First-principles data

GGA-PBEsol run on K4CdAs2 (space group R-3m), at 4 GPa finished: volume per atom = 31.4 Å3/atom [lab value: K4CdAs2 (R-3m) at ambient pressure: volume = 38.42 Å³/atom (diffraction)]
r2SCAN+D4 run on GaAl4P5 (space group Imm2) finished: volume per atom = 20.3 Å3/atom
r²SCAN run on Cs2LaAgBr6 (space group Fm-3m) finished: volume per atom = 38.1 Å3/atom
SG4 run on Nb4TaMo (space group P-3m1) finished: volume per atom = 17.1 Å3/atom
GGA-PBEsol run on Hf2Ti2O (space group P-3m1) finished: volume per atom = 16.1 Å3/atom
PET-OMAD-S (machine-learned potential) run on SrMg2N2 (space group P-3m1) finished: volume per atom = 14.2 Å3/atom
r²SCAN run on BaSrCa2Au4Zn4 (space group C2/m) finished: volume per atom = 24.0 Å3/atom
GGA-PBEsol run on InGaSTe2 (space group Cc), biaxially strained by -1.5% in the (001) plane finished: volume per atom = 29.6 Å3/atom